DFT results

Formula & Symmetry & experimental value & Method & E$_{form}$ [eV/atom] \\
\hline
SrHfO3 & Pnma & formation enthalpy = -1784 kJ/mol (298 K, Kubaschewski's thermochemical tables) & r2SCAN meta-GGA & -3.7 \\